DFT results

When In2B2PAs3 (Cm) (-1.5% biaxial strain in the (010) plane) is calculated with GAM, the V/N is 19.9 A^3/atom.

When the titanium indium nitride Ti₆In₂N (No. 164) (under 4.5 GPa pressure) is calculated with GGA-PBEsol, the V/N is 15.3 A^3/atom.

We ran r2SCAN meta-GGA on Ca2LaRuO6 (P-1) and found that its V/N is 13.9 A^3/atom.

We ran PET-MAD-S 1.6 (machine-learned potential) on intermetallic TiAgAl₃ (No. 156) (under 10 GPa pressure) and found that its V/N is 16.4 A^3/atom.

We ran GGA-PBEsol on Y3As2Bi (P-3m1) (P3m1 order with 33% unlike pairs) and found that its V/N is 25.8 A^3/atom.

When the lead zinc telluride PbZnTe₂ (No. 166) is calculated with SevenNet-0 (machine-learned potential), the V/N is 29.4 A^3/atom.

We ran r2SCAN meta-GGA on La6C2InSb (Fm-3m) and found that its V/N is 28.4 A^3/atom.

When ordered SnCd₀.₅Hg₀.₅S₂ (No. 10) is calculated with r2SCAN meta-GGA, the V/N is 26.0 A^3/atom.

We ran GGA-PBEsol on Pb3ZnSSe3 (Amm2) (at 1 GPa) and found that its V/N is 26.1 A^3/atom.

We ran SevenNet-0 (machine-learned potential) on La₄GeAsSe₂ (No. 65) and found that its V/N is 29.3 A^3/atom.

We ran GGA-PBEsol on FePO₄ (iron phosphate) (No. 5) and found that its V/N is 17.2 A^3/atom. As measured, FePO4 (P3121) has a volume of 13.94 Å³/atom (diffraction).

We ran r2SCAN meta-GGA on intermetallic Ti₅WMn₄ (No. 123) (under 16 GPa pressure) and found that its V/N is 12.6 A^3/atom.

When In₄Ga₂Se₅S (No. 156) (-1.2% [11̄00] uniaxial strain) is calculated with PET-MAD-S 1.6+D3(BJ) (machine-learned potential), the V/N is 26.9 A^3/atom.

When the indium aluminum oxide InAlO₃ (No. 161) ((101̄0) plane strained biaxially by -1%) is calculated with r2SCAN meta-GGA, the V/N is 10.0 A^3/atom.

When intermetallic Ta₂CuCo₃Ni₂ (No. 65) is calculated with GGA-PBEsol, the V/N is 11.9 A^3/atom.

When ordered CdS₀.₅Te₀.₅ (No. 160) (R3m ordering, 38% unlike pairs) is calculated with SevenNet-l3i5 (machine-learned potential), the V/N is 31.1 A^3/atom.

When C₂H₅Cl (No. 14) (under 2 GPa pressure) is calculated with r2SCAN+D3(BJ), the V/N is 8.8 A^3/atom. When C2H5Cl (P21/c) at ambient pressure is measured, the volume is 10.85 Å³/atom (100 K, diffraction).

We ran r2SCAN meta-GGA on La3Cr2N6 (I4/mmm) (spins ferromagnetic) and found that its V/N is 13.5 A^3/atom.

When SrGeF (No. 166) is calculated with r2SCAN meta-GGA, the V/N is 20.9 A^3/atom.

When NbWGe₂Si₂ (No. 12) (under 5 GPa pressure) is calculated with PET-OMAD-S (machine-learned potential), the V/N is 14.2 A^3/atom.

We ran rVV10 on C₁₂H₁₂N₂Te₂ (No. 2) (under 1 GPa pressure) and found that its V/N is 10.6 A^3/atom. In experiments on C12H12N2Te2 (P-1) at ambient pressure, the volume is 11.63 Å³/atom (93 K, diffraction).

We ran r2SCAN meta-GGA on intermetallic Ag₂Pd₃Sn (No. 12) and found that its V/N is 16.5 A^3/atom.

When the magnesium cadmium zinc oxide Mg₃Cd₂ZnO₆ (No. 156) is calculated with GGA-PBEsol, the V/N is 13.3 A^3/atom.

When C₅₂H₃₂N₆ (No. 2) is calculated with rVV10, the V/N is 10.1 A^3/atom. Measurements on C52H32N6 (P-1) find a volume of 10.63 Å³/atom (295 K, diffraction).